Simulation summary

With PET-OMat-S (machine-learned potential), we obtain for wurtzite zinc telluride (P6₃mc) (uniaxially strained by -0.75% along [112̄0]) a volume of 29 A^3/atom. In the lab, unstrained ZnTe (P63mc) shows a volume of 27.59 Å³/atom (diffraction).